First-principles data

Calculations on Bi$_{2}$Mg$_{23}$Hg$_{8}$Te$_{31}$ (Pm, #6) with HSEsol yield a volume of 33.7 Å³ per atom. With DFT-r2SCAN, we obtain for Ni$_{45}$Ag$_{14}$Ge$_{16}$ (P$\bar{3}$, #147) a mass density of 9.53 g/cc, a ΔE vs. competing phases of 41 meV per atom, a cohesion energy of 4.31 eV/atom and a total density of states (TDOS) at E$_{F}$ of 0.49 per eV per atom. Calculations on spinel HgAl$_{2}$S$_{4}$ with DFT-HSE06 yield a computed band-gap energy of 2.37 eV. Experiment gives SbAsO4 (P21/m) a volume of 14.65 Å³/atom (diffraction). Calculations on SbAsO$_{4}$ (Pnma, #62) with DFT-r2SCAN yield a volume of 15.8 Å³ per atom. Calculations on Li$_{2}$SbAsO$_{6}$ (R3, #146) with r2SCAN+rVV10 yield a mass density of 4.98 g/cc, a ΔE vs. competing phases of 31 meV per atom and a cohesion energy of 4.43 eV/atom. With DFT-r2SCAN, we obtain for the (110) surface of MgAl$_{2}$SiN$_{4}$ (Pmn2$_{1}$, #31) an E$_{ad}$ (intact CH$_{4}$, r2SCAN) of -0.22 eV. Calculations on Rh$_{3}$In$_{5}$SiTe (Fmm2, #42) with DFT-PBEsol yield a net spin moment of 0.00 μ_B/atom. With DFT-r2SCAN, we obtain for Sr$_{11}$Si$_{4}$O$_{19}$ (I$\bar{4}$m2, #119) a volume of 16.1 Å³ per atom. With DFT-r2SCAN, we obtain for TiPt$_{2}$Cd (I4/mmm, #139) a bulk modulus K of 194 GPa. With DFT-r2SCAN, we obtain for Hf$_{5}$NbC$_{6}$ (C2/m, #12) a shear modulus G of 205 GPa and a Young's modulus of 487 GPa. Calculations on RuOF$_{2}$ (C2/c, #15) with DFT-r2SCAN yield a volume of 12.4 Å³ per atom. Calculations on Ba$_{3}$AgCdS$_{3}$F$_{3}$ (Pmmn, #59) with DFT-r2SCAN yield a mass density of 5.26 g/cc, a ΔE vs. competing phases of 12 meV per atom and a cohesion energy of 4.51 eV/atom. When In2Se3 (R-3m) is measured, the volume is 27.85 Å³/atom (diffraction). With r2SCAN+rVV10, we obtain for diindium triselenide (In$_{2}$Se$_{3}$) (P31m, #157) a volume of 27.7 Å³ per atom. Calculations on Sc2Nb3Si4 (Cmcm) with DFT-r2SCAN yield a shear modulus G of 99 GPa and a Young's modulus of 243 GPa. With DFT-r2SCAN, we obtain for BaLa$_{9}$Al$_{2}$N$_{8}$ (P4/nmm, #129) a surface energy of the most stable facet and termination of 0.30 J/m^2 and a work function Φ for the most stable facet and termination of 2.75 eV. With DFT-r2SCAN, we obtain for the (0001) surface of Sr$_{3}$Si$_{2}$C$_{12}$ (P$\bar{6}$m2, #187) (remark: on the Sr side of (0001), nearest to Sr) a r2SCAN activation energy for H$_{2}$ dissociation from the gas phase of 0.23 eV and a r2SCAN transition-state energy for H$_{2}$ dissociation of 0.23 eV. Calculations on half-Heusler NbIrGe (F$\bar{4}$3m, #216) with DFT-HSE06 yield a computed band-gap energy of 1.29 eV. Calculations on the (310) surface of CsPaO$_{3}$ (Pm$\bar{3}$m, #221) with r2SCAN+rVV10 yield a surface energy γ of 1.02 J/m^2. With DFT-r2SCAN, we obtain for Hf4Pt2In5 (P2/m) a bulk modulus K of 104 GPa. Calculations on Fe$_{2}$Ga$_{2}$S$_{5}$ (P6$_{3}$/mmc, #194) with r2SCAN+rVV10 (remark: the magnetic order is undecided) yield a net spin moment of 0.00 μ_B/atom. Calculations on Ba7Hf8S23 (Pc) with r2SCAN+rVV10 yield a heat of formation of -2.09 eV/atom. Calculations on CaPbMg$_{14}$Te$_{16}$ (P$\bar{4}$m2, #115) with DFT-r2SCAN yield a heat of formation of -1.03 eV/atom. Calculations on iron diarsenide (FeAs$_{2}$) (Pnnm, #58) with r2SCAN+rVV10 yield a largest atom-resolved magnetic moment of 0.75 Bohr magnetons, a spontaneous magnetization of 0.00 T, a modulus of the electron spin polarization P(E$_{F}$) of 0.00 % and an energy of the lowest non-ferromagnetic order relative to the ferromagnetic state of -122.3 meV per magnetic atom. With DFT-r2SCAN, we obtain for the (101) surface of Ba$_{3}$TiO$_{5}$ (I4/mcm, #140) a surface energy γ of 0.69 J/m^2. Calculations on Hg$_{2}$CdZnS$_{4}$ (P2, #3) with DFT-r2SCAN yield a volume of 24.1 Å³ per atom. Calculations on a phosphorus substitutional on tellurium (P$_{\mathrm{Te}}$) in Mg$_{2}$CdBe$_{2}$Te$_{5}$ (C2, #5) with r2SCAN+rVV10, against HSE06's band edges yield a P acceptor level above the valence band maximum of 0.52 eV and an ionization energy of the deepest defect level, measured from the nearer band edge of 0.52 eV. With r2SCAN+rVV10, we obtain for the (11$\bar{2}$0) surface of Mg$_{5}$TeSe$_{3}$S (R3m, #160) a surface energy γ of 0.73 J/m^2. With r2SCAN+rVV10, we obtain for the (101) surface of Li$_{2}$CdSiTe$_{4}$ (I$\bar{4}$, #82) a surface energy γ of 0.39 J/m^2. Calculations on HfZrCo$_{2}$Al$_{8}$Sb$_{4}$ (I4/mmm, #139) (face: (0 0 1)) with a learned potential, on slabs that it relaxed and DFT didn't yield a weighted surface energy ⟨γ⟩ from the Wulff construction (slabs optimised with an ML potential, not with DFT) of 0.84 J/m^2, an area fraction of the dominant facet family in the Wulff shape (MLIP-relaxed slabs, no DFT relaxation) of 58 %, an equilibrium crystal shape (ECS) flatness (slabs relaxed by ML potential, not DFT) of 1.44, an equilibrium morphology elongation (slabs optimised with an ML potential, not with DFT) of 1, a sphericity Ψ of the Wulff construction from slabs optimized with a machine-learned interatomic potential and not with DFT of 0.91 and a relative area of the {001} form in the equilibrium morphology (slabs optimised with a machine-learning force field, not by DFT) of 20 %. With DFT-r2SCAN, we obtain for MgFeIr$_{2}$ (P4/mmm, #123) a volume of 14.1 Å³ per atom. Calculations on the (0001) surface of LuGeSe3 (R-3) with r2SCAN+rVV10 yield a surface energy γ of 0.14 J/m^2. With G0W0 with the Wannier-Mott model (from r2SCAN), we obtain for ZnGa$_{2}$GeP$_{4}$ (I$\bar{4}$2m, #121) (remark: with the binding by the Wannier-Mott model) a lowest direct excitonic transition energy from G₀W₀ and the Bethe–Salpeter equation of 2.24 eV.